DFT results

compound  symmetry  case  functional  result  observed
HfGeO4  Cmmm  (001) biaxial strain, ε = -3%  DFT-LDA  volume 10.3 Å³ per atom  unstrained HfGeO4 (I41/a): volume 10.34 Å³/atom (diffraction)
BaSrHf2O6  P4/mmm  (100) biaxial strain, ε = +2%  PBE+SOC  theoretical smallest direct gap 3.594 eV  -